{"compound": "Na2ScInCl6", "space_group": "R3", "system": "R3 order with 100% unlike pairs", "method": "HSE06 hybrid DFT", "calculated VBM–CBM gap [eV]": 3.73}
{"compound": "La6FeCoC8", "space_group": "P-1", "method": "PET-OMat-S (machine-learned potential)", "remark": "without LO-TO splitting", "highest-frequency Γ mode without LO–TO splitting [cm^-1]": 1410}
{"compound": "Fe5Co4Pt", "space_group": "P4/mmm", "method": "DFT (PBEsol)", "lattice constant a [Å]": 2.752, "cell parameter along the c axis [Å]": 15.11, "ρ_calc [g/cm³]": 10.30, "average nearest-neighbor distance ⟨dNN⟩ [Å]": 2.438, "shortest center-to-vertex distance in the Pt coordination polyhedron [Å]": 2.654, "maximum first-shell bond length around platinum [Å]": 2.752}
{"compound": "MoSiC2", "space_group": "P-4m2", "system": "at 7.5 GPa", "method": "DFT-LDA", "V/N [Å³ per atom]": 11.0}
{"compound": "PbSi7C3Ge5", "space_group": "R3m", "method": "r2SCAN meta-GGA", "V/N [Å³ per atom]": 18.1}
{"compound": "Cu2ZnSnS4", "space_group": "Ama2", "system": "+2.4% axial strain in the [100] direction", "method": "HSE06 hybrid DFT", "electronic density of states near the Fermi level (within about 0.4 eV) [states/eV per atom]": 0.127}
{"compound": "Co3Pt2", "space_group": "P-3m1", "method": "PET-OMat-S (machine-learned potential)", "formation energy per atom [eV/atom]": 0.05}
{"compound": "Ga4Al2As3Sb3", "space_group": "P3m1", "system": "-3% biaxial strain in the (0001) plane", "method": "MACE-MPA-0 (machine-learned potential)", "strain-induced change in total energy [meV/atom]": 17.79, "average in-plane normal stress (+ tensile, − compressive) [GPa]": -3.690}
{"compound": "NaH6PO6", "space_group": "P2_12_12_1", "system": "at 5 gigapascals", "method": "r2SCAN meta-GGA", "lattice constant a [Å]": 5.910, "unit-cell parameter b [Å]": 6.898, "ρ_calc [g/cm³]": 2.265, "average nearest-neighbor distance ⟨dNN⟩ [Å]": 1.186, "shortest center-to-vertex distance in the Na coordination polyhedron [Å]": 2.233, "maximum first-shell bond length around sodium [Å]": 2.322, "lab value": "NaH6PO6 (P212121) at ambient pressure: density = 1.91 g/cm³ (given as specific gravity); NaH6PO6 (P212121): a = 6.606, b = 7.275, c = 11.384 Å (diffraction, on the paper's own axes)"}
{"compound": "Sc2HfNiCu2Al3", "space_group": "Amm2", "method": "r2SCAN meta-GGA", "electronic density of states near the Fermi level (within about 0.4 eV) [states/eV per atom]": 0.476}
{"compound": "Cs2HI", "space_group": "P4/mbm", "system": "(001)-plane biaxial strain: +0.5%", "method": "r2SCAN meta-GGA", "out-of-plane strain normal to (001) [%]": -0.167}
{"compound": "Hf2CrMoN2", "space_group": "Amm2", "method": "DFT (PBEsol)", "formation energy per atom [eV/atom]": -0.89}
{"compound": "SnZrO3", "space_group": "P4mm", "system": "+1% axial strain in the [110] direction", "method": "r2SCAN meta-GGA", "hole effective mass mh* harmonically averaged over directions [m₀]": 0.554}
{"compound": "RhPt5Ni4", "space_group": "P4/mmm", "method": "SOGGA", "remark": "doubtful", "electronic density of states near the Fermi level (within about 0.2 eV) [states/eV per atom]": 1.688}
{"compound": "BaPdAs", "space_group": "P-6m2", "method": "DFT-LDA", "Fermi velocity averaged over the Fermi surface [10⁵ m/s]": 4.299}
{"compound": "Ca4TeSF4", "space_group": "Cmmm", "method": "HSE06+BSE", "median ħω of optical transitions [eV]": 5.617}
{"compound": "As2SO2", "space_group": "P1", "system": "P1-ordered, unlike-pair fraction 44%", "method": "evGW@r2SCAN", "calculated VBM–CBM gap [eV]": 4.90}
{"compound": "bct In", "system": "+2% axial strain in the [001] direction", "method": "PET-OMat-S (machine-learned potential)", "V/N [Å³ per atom]": 27.5, "lab value": "unstrained In (I4/mmm): volume = 25.49 Å³/atom (diffraction)"}
{"compound": "Ag2CdGeSe2Te2", "space_group": "P1", "method": "DFT (PBEsol)", "formation energy per atom [eV/atom]": -0.11}
{"compound": "KO", "space_group": "Cmce", "system": "-0.75% uniaxial strain along [100]", "method": "HSE06 hybrid DFT", "calculated min. direct gap [eV]": 4.122, "hole effective mass mh* harmonically averaged over directions [m₀]": 3.989, "strain-induced change in total energy [meV/atom]": 0.240, "uniaxial stress (tension positive) [GPa]": -0.425}
{"compound": "Zr2CrAg", "space_group": "P4/mmm", "system": "(001)-plane biaxial strain: +2%", "method": "r2SCAN meta-GGA", "V/N [Å³ per atom]": 18.7}
{"compound": "Cs2TaI6", "space_group": "P-3m1", "method": "MACE-MPA-0 (machine-learned potential)", "wavenumber of the lowest-lying optical phonon at the Brillouin zone centre (negative if imaginary) [cm^-1]": 10.70}
{"compound": "AgSbS16F6", "space_group": "C2/c", "method": "HSE06+D3(BJ)", "calculated VBM–CBM gap [eV]": 3.71}
{"compound": "cinnabar HgTe", "system": "under uniaxial strain of -3.6% in the [0001] direction, other dimensions fixed", "method": "HSE06 hybrid DFT", "average nearest-neighbor distance ⟨dNN⟩ [Å]": 2.704, "shortest center-to-vertex distance in the Hg coordination polyhedron [Å]": 2.704, "maximum first-shell bond length around mercury [Å]": 2.704}